| compound | space group | case | theory | remark | result | lab value |
|---|---|---|---|---|---|---|
| cubic strontium stannate | Pm-3m | +1% uniaxial strain along [001] | rev-vdW-DF2 | - | volume 14.1 Å³/atom | unstrained SrSnO3 (Pnma): volume 13.13 Å³/atom (diffraction) |
| Ni8Ge3Si5 | Cm | -2.4% uniaxial strain along [010], other dimensions held | GGA-PBEsol | - | mean distance to the nearest neighbour 2.274 Å; shortest distance from Si to its first shell of neighbours 2.252 Å; longest distance from Si to its first shell of neighbours 2.701 Å | - |
| SnGeSi14 | P-42m | - | GFN1-xTB (tight binding) | without LO-TO splitting | highest zone-center phonon frequency 462 cm-1 | - |
| tungsten ditelluride | - | 2D slab, +3% biaxial strain in its plane | GGA-PBE | - | ionization energy 4.23 eV | - |